Computed values

Crystal	Symmetry	Functional	Tc obtained from the isotropic Eliashberg equations with the r²SCAN functional [K]	measured
Pt7 Sb2 Tm1	I4/mmm	isotropic Eliashberg theory in r2SCAN	0.0	-
Zr6ZnPb2	P-62m	isotropic Eliashberg theory in r2SCAN	0.9	-
As2 Se1 Y3	Immm	isotropic Eliashberg theory in r2SCAN	0.0	-
Pr3 Sn5	Cmcm	isotropic Eliashberg theory in r2SCAN	5.4	-
In3 O6 Si1	R-3	isotropic Eliashberg theory in r2SCAN	5.8	-
AuCu3-type ScIn3	-	isotropic Eliashberg theory in r2SCAN	1.2	-
Ge2 Sc1 Y2	P4/mbm	isotropic Eliashberg theory in r2SCAN	2.6	-
1H-CaAlSi	P-6m2	isotropic Eliashberg theory in r2SCAN	5.1	superconducting temperature = 6.5 K (by susceptibility, resistivity and heat capacity, on a single crystal)
N5 Y4 Zr1	I4/m	isotropic Eliashberg theory in r2SCAN	0.2	-
Ba1 Ge2 Pd1	Pmmn	isotropic Eliashberg theory in r2SCAN	0.1	-
CaTaN2	R-3m	isotropic Eliashberg theory in r2SCAN	16.0	-
Ca1 P4 Th3	Cmmm	isotropic Eliashberg theory in r2SCAN	0.0	-
C1 O1 Ti4	I-4m2	isotropic Eliashberg theory in r2SCAN	1.6	-
scandium digermanide (ScGe2)	Cmcm	isotropic Eliashberg theory in r2SCAN	1.2	superconducting temperature = 1.3 K
Zr2GeAs3	P-4m2	isotropic Eliashberg theory in r2SCAN	1.1	-
C3 In2 Zr5	R-3m	isotropic Eliashberg theory in r2SCAN	0.0	-
ordered Hf0.75Zr0.25N	Pm-3m	isotropic Eliashberg theory in r2SCAN	12.8	-
Ni1 Pd1 Sn2	Pmc21	isotropic Eliashberg theory in r2SCAN	0.0	-
B1 Ca1 N1 Ni1	P4/nmm	isotropic Eliashberg theory in r2SCAN	0.3	superconducting temperature = 2.2 K (synthesized at high pressure)
Ta1 Tc1	Pm-3m	isotropic Eliashberg theory in r2SCAN	0.0	-
NaAu4In2	I4/mmm	isotropic Eliashberg theory in r2SCAN	1.7	-
Ba2 Ge1 In7	P-4m2	isotropic Eliashberg theory in r2SCAN	0.2	-
La4Sn2I3	P-3m1	isotropic Eliashberg theory in r2SCAN	0.0	-
MgTi3N4	Pm-3m	isotropic Eliashberg theory in r2SCAN	3.0	-